Calculated properties

Ag (Fm-3m), Mn substituting for Ag, 1 in 27 / revPBE (remark: doubtful: the k-mesh, or the interpolation on it, may be too coarse) / electronic density of states near the Fermi level (within about 0.4 eV): 0.299 states/eV per atom / spin polarisation near the Fermi level: -6.53 %
ordered Al1.5Ga0.5O3 (Cm, No. 8), neutral Al vacancy defect (site 2 of 3), supercell of 30 atoms / GGA-PBE / theoretical width of the largest electronic gap close to EF: 3.332 eV / theoretical energy of the lowest unoccupied state relative to the highest occupied state: 0.226 eV [expt.: Al1.5Ga0.5O3 (alloy, R-3c): band gap = 7.88 eV (film, XPS energy-loss onset)]